DFT results

RPBE run on Ba3PdO in Pnma, compare: mixture finished: GGA-RPBE atomic volume = 32.44 Å^3/atom, energy of formation E_f at the RPBE level = -1.138 eV/atom
RPBE run on Er5Pt3 in P63/mcm, compare: mixture (remark: 4f levels left out) finished: GGA-RPBE atomic volume = 24.03 Å^3/atom, energy of formation E_f at the RPBE level = -1.022 eV/atom
RPBE run on Chevrel-phase lead molybdenum sulfide, compare: mixture finished: GGA-RPBE atomic volume = 20.03 Å^3/atom, energy of formation E_f at the RPBE level = -0.612 eV/atom, RPBE max. site moment = 0.00 Bohr magnetons [observed: volume 18.63 Å³/atom (diffraction)]
RPBE run on Y₈N₇ in Fm-3m, cubic, compare: mixture finished: GGA-RPBE atomic volume = 16.19 Å^3/atom, energy of formation E_f at the RPBE level = -1.421 eV/atom
RPBE run on Hf2Ni3Ge4 in Cmce, compare: mixture finished: GGA-RPBE atomic volume = 15.21 Å^3/atom, energy of formation E_f at the RPBE level = -0.472 eV/atom
RPBE run on LaCo2Ga8 in Pbam, compare: mixture finished: GGA-RPBE atomic volume = 17.24 Å^3/atom, energy of formation E_f at the RPBE level = -0.365 eV/atom
RPBE run on Ta₄N₅ in I4/m, tetragonal, compare: mixture finished: GGA-RPBE atomic volume = 11.47 Å^3/atom, energy of formation E_f at the RPBE level = -0.906 eV/atom
RPBE run on BaAl₄ in I4/mmm, tetragonal, compare: mixture finished: GGA-RPBE atomic volume = 24.30 Å^3/atom, energy of formation E_f at the RPBE level = -0.236 eV/atom [observed: formation enthalpy -28 kcal/mol (298 K)]
RPBE run on Ir₃Si in I4/mcm, tetragonal, compare: mixture finished: GGA-RPBE atomic volume = 14.16 Å^3/atom, energy of formation E_f at the RPBE level = -0.364 eV/atom [observed: formation enthalpy -36.7 kcal/mol (298 K)]
RPBE run on sodium orthovanadate in Pnma, orthorhombic, compare: structure finished: GGA-RPBE atomic volume = 16.73 Å^3/atom, energy of formation E_f at the RPBE level = -2.084 eV/atom [observed: Na3VO4 (phase not stated): formation enthalpy -1757.9 kJ/mol (298 K)]
RPBE run on LiAl(CO₃)₂ in R-3, rhombohedral, compare: mixture finished: GGA-RPBE atomic volume = 9.54 Å^3/atom, energy of formation E_f at the RPBE level = -1.776 eV/atom
RPBE run on Ti₇N₈ in Fm-3m, cubic, compare: mixture finished: GGA-RPBE atomic volume = 10.18 Å^3/atom, energy of formation E_f at the RPBE level = -1.405 eV/atom
RPBE run on AcAlO₃ in Pm-3m, cubic, compare: mixture finished: GGA-RPBE atomic volume = 12.01 Å^3/atom, energy of formation E_f at the RPBE level = -3.039 eV/atom
RPBE run on chromium(III) oxychloride in Pmmn, orthorhombic, compare: mixture finished: GGA-RPBE atomic volume = 19.86 Å^3/atom, energy of formation E_f at the RPBE level = -1.521 eV/atom, RPBE max. site moment = 2.46 Bohr magnetons [observed: formation enthalpy -566.47 kJ/mol (298 K)]
RPBE run on 3R-ZIS, compare: structure finished: GGA-RPBE atomic volume = 31.22 Å^3/atom, energy of formation E_f at the RPBE level = -0.548 eV/atom [observed: volume 22.65 Å³/atom (diffraction)]
RPBE run on Rh₃Ge₇ in Im-3m, cubic, compare: mixture finished: GGA-RPBE atomic volume = 17.19 Å^3/atom, energy of formation E_f at the RPBE level = -0.286 eV/atom